{"compound": "ordered Ga₀.₁₂₅Al₀.₈₇₅P", "space_group": "Pm", "system": "+1% [010] uniaxial strain", "method": "r²SCAN", "lattice constant a [Å]": 6.342, "lattice constant b [Å]": 7.808, "lattice constant c [Å]": 6.668, "density [g/cm³]": 2.547, "mean distance to the nearest neighbour [Å]": 2.369, "shortest distance from Ga to its first shell of neighbours [Å]": 2.368}
{"compound": "Ti₂GaSeS₂", "space_group": "C2", "system": "+2.4% [010] uniaxial strain", "method": "PBEsol", "lattice constant a [Å]": 7.444, "lattice constant b [Å]": 6.074, "lattice constant c [Å]": 4.618, "density [g/cm³]": 5.204, "mean distance to the nearest neighbour [Å]": 2.468, "shortest distance from Ga to its first shell of neighbours [Å]": 2.461}
{"compound": "Bi₄AsO₄Br", "space_group": "C2/m", "method": "PBE", "lattice constant a [Å]": 12.93, "lattice constant b [Å]": 3.927, "lattice constant c [Å]": 8.148, "density [g/cm³]": 8.725, "mean distance to the nearest neighbour [Å]": 2.437, "β of the conventional cell [°]": 103.9}
{"compound": "Cr3CP", "space_group": "Cmcm", "method": "PBE", "lattice constant a [Å]": 2.932, "lattice constant b [Å]": 9.871, "lattice constant c [Å]": 7.303, "measured": "a = 3.051, b = 9.702, c = 7.295 Å (on the paper's own axes)"}
{"compound": "Fe₅Ni", "space_group": "Cmmm", "system": "+1.5% (001) biaxial strain", "method": "PBE", "lattice constant a [Å]": 4.103, "lattice constant b [Å]": 8.775, "lattice constant c [Å]": 3.999, "density [g/cm³]": 7.794, "mean distance to the nearest neighbour [Å]": 2.475, "shortest distance from Ni to its first shell of neighbours [Å]": 2.481}
{"compound": "CoNiBr₄", "system": "two-dimensional (2D) nanosheet", "method": "PBEsol", "lattice constant a [Å]": 3.585, "lattice constant b [Å]": 6.302, "mean distance to the nearest neighbour [Å]": 2.506, "height between the outermost atoms [Å]": 2.836}
{"compound": "ordered W₀.₅Mo₀.₅S₁.₂₅Te₀.₇₅", "space_group": "Cm", "system": "+1.5% (010) biaxial strain", "method": "PBE+D3(BJ)", "lattice constant a [Å]": 16.10, "lattice constant b [Å]": 3.273, "lattice constant c [Å]": 11.41, "density [g/cm³]": 7.144, "mean distance to the nearest neighbour [Å]": 2.486, "shortest distance from Mo to its first shell of neighbours [Å]": 2.404}
{"compound": "Ti₂CGe MAX phase", "method": "PBEsol", "lattice constant a [Å]": 3.055, "lattice constant c [Å]": 12.89, "density [g/cm³]": 5.750, "mean distance to the nearest neighbour [Å]": 2.260, "shortest distance from Ti to its first shell of neighbours [Å]": 2.107, "longest distance from Ti to its first shell of neighbours [Å]": 2.107, "measured": "a = 3.079, c = 12.93 Å (H-phase, X-ray diffraction), density 5.64 g/cm³ (H-phase, X-ray density, X-ray diffraction)"}
{"compound": "RuNiGeSi", "space_group": "P2₁", "method": "PBEsol", "lattice constant a [Å]": 4.633, "lattice constant b [Å]": 4.635, "lattice constant c [Å]": 4.694, "density [g/cm³]": 8.582, "mean distance to the nearest neighbour [Å]": 2.398, "β of the conventional cell [°]": 90.41}
{"compound": "ordered Sn₀.₂₅Si₀.₂₅Ge₀.₅", "space_group": "P3m1", "method": "PBEsol", "lattice constant a [Å]": 4.101, "lattice constant c [Å]": 13.62, "density [g/cm³]": 4.890, "mean distance to the nearest neighbour [Å]": 2.482}
{"compound": "TaWC2", "space_group": "P4/mmm", "system": "+1.2% biaxial strain in the (001) plane", "method": "PBEsol", "lattice constant a [Å]": 3.148, "lattice constant c [Å]": 4.368, "density [g/cm³]": 14.92, "mean distance to the nearest neighbour [Å]": 2.184, "shortest distance from W to its first shell of neighbours [Å]": 2.184, "longest distance from W to its first shell of neighbours [Å]": 2.226}
{"compound": "Cu2CdSiSe4", "space_group": "I-4", "system": "+0.5% uniaxial strain along [001]", "method": "PBEsol", "lattice constant a [Å]": 5.596, "lattice constant c [Å]": 11.30, "density [g/cm³]": 5.476, "mean distance to the nearest neighbour [Å]": 2.379, "shortest distance from Cu to its first shell of neighbours [Å]": 2.384, "longest distance from Cu to its first shell of neighbours [Å]": 2.422}
{"compound": "Ba₃ZrTi₂O₉", "space_group": "P4/mmm", "method": "PBEsol", "lattice constant a [Å]": 4.060, "lattice constant c [Å]": 12.08, "density [g/cm³]": 6.197, "mean distance to the nearest neighbour [Å]": 2.158}
{"compound": "ordered MgSe₀.₇₅S₀.₂₅", "space_group": "Pm3̄m", "method": "PBE", "lattice constant a [Å]": 5.438, "density [g/cm³]": 3.781, "mean distance to the nearest neighbour [Å]": 2.719, "shortest distance from Se to its first shell of neighbours [Å]": 2.719, "longest distance from Se to its first shell of neighbours [Å]": 2.719}
{"compound": "AgAlSSe", "space_group": "R3m", "system": "+3% (0001) biaxial strain", "method": "PBE", "lattice constant a [Å]": 4.208, "lattice constant c [Å]": 19.56, "density [g/cm³]": 4.082, "mean distance to the nearest neighbour [Å]": 2.361, "shortest distance from S to its first shell of neighbours [Å]": 2.174, "longest distance from S to its first shell of neighbours [Å]": 2.174}
{"compound": "alpha-Ga2O3", "space_group": "R-3c", "system": "-0.5% biaxial strain in the (11-20) plane", "method": "PBE", "lattice constant a [Å]": 5.052, "lattice constant c [Å]": 13.57, "density [g/cm³]": 6.197, "mean distance to the nearest neighbour [Å]": 1.948, "shortest distance from Ga to its first shell of neighbours [Å]": 1.947, "longest distance from Ga to its first shell of neighbours [Å]": 2.111, "measured": "unstrained Ga2O3 (R-3c): a = 4.982, c = 13.433 Å (powder); unstrained Ga2O3 (alpha, R-3c): density 6.44 g/cm³"}